Q: What does a Pourbaix diagram (r²SCAN+U, with tabulated energies of ions and oxides) give for cubic WP2O7 (space group No. 205) (pH: 7)?
A: The driving force to decompose in water at pH 7 and 1.23 V is 0.46 eV per atom, the share of its atoms other than O and H that dissolve or leave as gas at pH 7 and 1.23 V is 100 % and the volume of the solids with oxygen that it turns into at pH 7 and 1.23 V, over its own is 0.0.

Task: estimate the a Pourbaix diagram (r²SCAN, with tabulated energies of ions and oxides) result for L12 Ni3Ge (space group Pm-3m) (pH: 7).
Answer: driving force to decompose in water at pH 7 and 1.23 V 2.97 eV per atom, share of its atoms other than O and H that dissolve or leave as gas at pH 7 and 1.23 V 100 % and volume of the solids with oxygen that it turns into at pH 7 and 1.23 V, over its own 0.0

Task: estimate the a Pourbaix diagram (r²SCAN, with tabulated energies of ions and oxides) result for InNbO4 (space group P2/c) (pH: 7).
Answer: driving force to decompose in water at pH 7 and 1.23 V 0.00 eV per atom, share of its atoms other than O and H that dissolve or leave as gas at pH 7 and 1.23 V 0.00 % and volume of the solids with oxygen that it turns into at pH 7 and 1.23 V, over its own 0.0

Task: estimate the a Pourbaix diagram (r²SCAN, with tabulated energies of ions and oxides) result for rutile SnO2 (space group No. 136) (pH: 7).
Answer: driving force to decompose in water at pH 7 and 1.23 V 0.00 eV per atom, share of its atoms other than O and H that dissolve or leave as gas at pH 7 and 1.23 V 0.00 % and volume of the solids with oxygen that it turns into at pH 7 and 1.23 V, over its own 0.0

Q: What does a Pourbaix diagram (r²SCAN, with tabulated energies of ions and oxides) give for orthorhombic TiGeO4 (space group No. 65) (pH: 7)?
A: The driving force to decompose in water at pH 7 and 1.23 V is 0.02 eV per atom, the share of its atoms other than O and H that dissolve or leave as gas at pH 7 and 1.23 V is 50 % and the volume of the solids with oxygen that it turns into at pH 7 and 1.23 V, over its own is 0.5.

Q: What does a Pourbaix diagram (r²SCAN, with tabulated energies of ions and oxides) give for rhombohedral MgZr2N (magnesium zirconium nitride) (space group No. 166) (pH: 7)?
A: The driving force to decompose in water at pH 7 and 1.23 V is 6.37 eV per atom, the share of its atoms other than O and H that dissolve or leave as gas at pH 7 and 1.23 V is 50 % and the volume of the solids with oxygen that it turns into at pH 7 and 1.23 V, over its own is 1.0.

Q: What does a Pourbaix diagram (r²SCAN+U, with tabulated energies of ions and oxides) give for triclinic Sr8Y3Cu8BeNb4O32 (space group No. 1) (pH: 7)?
A: The driving force to decompose in water at pH 7 and 1.23 V is 0.24 eV per atom, the share of its atoms other than O and H that dissolve or leave as gas at pH 7 and 1.23 V is 33 % and the volume of the solids with oxygen that it turns into at pH 7 and 1.23 V, over its own is 0.6.

Q: What does a Pourbaix diagram (r²SCAN, with tabulated energies of ions and oxides) give for monoclinic CuAsO4 (space group No. 15) (pH: 7)?
A: The driving force to decompose in water at pH 7 and 1.23 V is 0.15 eV per atom, the share of its atoms other than O and H that dissolve or leave as gas at pH 7 and 1.23 V is 50 % and the volume of the solids with oxygen that it turns into at pH 7 and 1.23 V, over its own is 0.3.

Q: What does a Pourbaix diagram (r²SCAN, with tabulated energies of ions and oxides) give for monoclinic Y12Bi3SbO28 (space group No. 12) (pH: 7)?
A: The driving force to decompose in water at pH 7 and 1.23 V is 0.09 eV per atom, the share of its atoms other than O and H that dissolve or leave as gas at pH 7 and 1.23 V is 75 % and the volume of the solids with oxygen that it turns into at pH 7 and 1.23 V, over its own is 0.3.

Q: What does a Pourbaix diagram (r²SCAN, with tabulated energies of ions and oxides) give for orthorhombic ScFeB4 (scandium iron boride) (space group No. 55) (pH: 7)?
A: The driving force to decompose in water at pH 7 and 1.23 V is 6.05 eV per atom, the share of its atoms other than O and H that dissolve or leave as gas at pH 7 and 1.23 V is 67 % and the volume of the solids with oxygen that it turns into at pH 7 and 1.23 V, over its own is 1.1.

Q: What does a Pourbaix diagram (r²SCAN, with tabulated energies of ions and oxides) give for monoclinic GdLu3S6 (gadolinium lutetium sulfide) (space group No. 11) (pH: 7)?
A: The driving force to decompose in water at pH 7 and 1.23 V is 5.45 eV per atom, the share of its atoms other than O and H that dissolve or leave as gas at pH 7 and 1.23 V is 100 % and the volume of the solids with oxygen that it turns into at pH 7 and 1.23 V, over its own is 0.0.

Task: estimate the a Pourbaix diagram (r²SCAN, with tabulated energies of ions and oxides) result for vysotskite (PdS) (pH: 7).
Answer: driving force to decompose in water at pH 7 and 1.23 V 3.25 eV per atom, share of its atoms other than O and H that dissolve or leave as gas at pH 7 and 1.23 V 50 % and volume of the solids with oxygen that it turns into at pH 7 and 1.23 V, over its own 0.7